Computed values

- CsCl-type TmCd in Pm-3m: r2SCAN elastic constant C33 88.7 GPa, elastic constant C44 51.6 GPa, elastic constant C66 51.6 GPa
- PbAlO(BO3) in Pnma: LAK elastic constant C33 161 GPa, elastic constant C44 91.6 GPa, elastic constant C66 58.6 GPa
- rock-salt lanthanum monosulfide in Fm-3m: PBE0 elastic constant C33 204 GPa, elastic constant C44 24.6 GPa, elastic constant C66 24.6 GPa
- gamma'-molybdenum monocarbide: rVV10 elastic constant C33 440 GPa, elastic constant C44 142 GPa, elastic constant C66 168 GPa
- matlockite-type lead fluorobromide: vdW-DF2 elastic constant C33 28.7 GPa, elastic constant C44 14.6 GPa, elastic constant C66 22.4 GPa
- TlSe-type thallium indium diselenide: HSEsol elastic constant C33 85.2 GPa, elastic constant C44 13.0 GPa, elastic constant C66 12.4 GPa; vs expt.: C33 = 83.54 GPa (single crystal, ultrasonic pulse-echo overlap), C44 = 11.88 GPa (single crystal, ultrasonic pulse-echo overlap), C66 = 11.24 GPa (single crystal, ultrasonic pulse-echo overlap)
- Re2C in P6_3/mmc: optB88-vdW elastic constant C33 922 GPa, elastic constant C44 243 GPa, elastic constant C66 243 GPa
- Ti2AlN in P63/mmc: HSE06 elastic constant C33 319 GPa, elastic constant C44 141 GPa, elastic constant C66 143 GPa
- Pt (platinum) in Fm-3m: PBE+D3 elastic constant C33 343 GPa, elastic constant C44 72.7 GPa, elastic constant C66 72.7 GPa; vs expt.: C44 = 76.5 GPa (single crystal, 300 K)
- hcp holmium: LDA elastic constant C33 97.9 GPa, elastic constant C44 25.5 GPa, elastic constant C66 29.3 GPa; vs expt.: C33 = 77.6 GPa (hcp, single crystal, 300 K), C44 = 26.1 GPa (hcp, 300 K)
- AuGa2 in Fm-3m: vdW-DF3-opt2 elastic constant C33 85.2 GPa, elastic constant C44 22.1 GPa, elastic constant C66 22.1 GPa
- LiIn in Fd-3m: optB88-vdW elastic constant C33 34.1 GPa, elastic constant C44 24.2 GPa, elastic constant C66 24.2 GPa; vs expt.: C44 = 26.66 GPa (single crystal, 293 K, ultrasonic)
- rock-salt sodium fluoride: r2SCAN+D3 elastic constant C33 130 GPa, elastic constant C44 29.0 GPa, elastic constant C66 29.0 GPa; vs expt.: C44 = 28.99 GPa (4.2 K)
- B2 LaAg: rev-vdW-DF2 elastic constant C33 67.1 GPa, elastic constant C44 23.2 GPa, elastic constant C66 23.2 GPa; vs expt.: C44 = 20.9 GPa (270 K, elastic constant measurement)
- hcp hafnium: PBEsol elastic constant C33 206 GPa, elastic constant C44 52.2 GPa, elastic constant C66 57.5 GPa; vs expt.: C33 = 197 GPa (hcp, single crystal), C44 = 55.7 GPa (hexagonal, single crystal, 293 K), C66 = 51.9 GPa (hexagonal, single crystal, 298 K)
- filled skutterudite PrRu4P12: HSEsol elastic constant C33 349 GPa, elastic constant C44 121 GPa, elastic constant C66 121 GPa
- CuSe3Br in Pmna: PBEsol elastic constant C33 57.9 GPa, elastic constant C44 13.9 GPa, elastic constant C66 7.5 GPa
- monoclinic gallium oxide: B3LYP elastic constant C33 346 GPa, elastic constant C44 41.4 GPa, elastic constant C66 98.9 GPa
- hcp ruthenium: vdW-DF-cx elastic constant C33 701 GPa, elastic constant C44 203 GPa, elastic constant C66 209 GPa; vs expt.: C33 = 624 GPa (hexagonal, single crystal, 298 K), C44 = 189.2 GPa (hexagonal, single crystal, 293 K, ultrasonic), C66 = 187.5 GPa (hcp, 300 K)
- monoclinic zinc tungstate: BEEF-vdW elastic constant C33 257 GPa, elastic constant C44 48.2 GPa, elastic constant C66 9.8 GPa
- pyrochlore ytterbium titanate: r2SCAN0 elastic constant C33 404 GPa, elastic constant C44 114 GPa, elastic constant C66 114 GPa
- braunite (Mn7SiO12): r2SCAN+rVV10 elastic constant C33 321 GPa, elastic constant C44 79.6 GPa, elastic constant C66 50.2 GPa
- ilmenite iron(II) titanate in R-3: r2SCANh elastic constant C33 258 GPa, elastic constant C44 59.2 GPa, elastic constant C66 76.9 GPa
- CoPt3 in Pm-3m: PBEsol elastic constant C33 370 GPa, elastic constant C44 134 GPa, elastic constant C66 134 GPa; vs expt.: C44 = 102 GPa (L12 ordered (Cu3Au type), single crystal, 300 K, inelastic neutron scattering)
- fcc silver: r2SCAN+D4 elastic constant C33 132 GPa, elastic constant C44 48.5 GPa, elastic constant C66 48.5 GPa; vs expt.: C44 = 46 GPa (single crystal, 300 K)
- half-Heusler HfCoSb in F-43m: r2SCANh elastic constant C33 314 GPa, elastic constant C44 84.1 GPa, elastic constant C66 84.1 GPa
- perovskite calcium stannate: HSE06 elastic constant C33 271 GPa, elastic constant C44 82.5 GPa, elastic constant C66 100 GPa
- 1T-titanium diselenide: r2SCANh elastic constant C33 22.7 GPa, elastic constant C44 7.1 GPa, elastic constant C66 43.3 GPa; vs expt.: C33 = 39 GPa (trigonal, single crystal, inelastic neutron scattering), C44 = 14.3 GPa, C66 = 39 GPa (trigonal, single crystal, inelastic neutron scattering)
- TmPO4 (thulium phosphate) in I4_1/amd: revTPSS elastic constant C33 379 GPa, elastic constant C44 81.3 GPa, elastic constant C66 19.9 GPa; vs expt.: C44 = 67 GPa (zircon, earlier measurement), C66 = 16 GPa (zircon, earlier measurement)
- Ta (tantalum) in Im-3m: r2SCAN+D3 elastic constant C33 284 GPa, elastic constant C44 79.4 GPa, elastic constant C66 79.4 GPa; vs expt.: C44 = 82 GPa (bcc, 300 K, adiabatic)
- Sr(NO3)2 (strontium nitrate) in Pa-3: BEEF-vdW elastic constant C33 35.8 GPa, elastic constant C44 13.2 GPa, elastic constant C66 13.2 GPa; vs expt.: C44 = 14.6 GPa (single crystal, 293 K, ultrasonic)
- dioptase (CuSiO3·H2O): r2SCAN+D4 elastic constant C33 177 GPa, elastic constant C44 43.8 GPa, elastic constant C66 42.7 GPa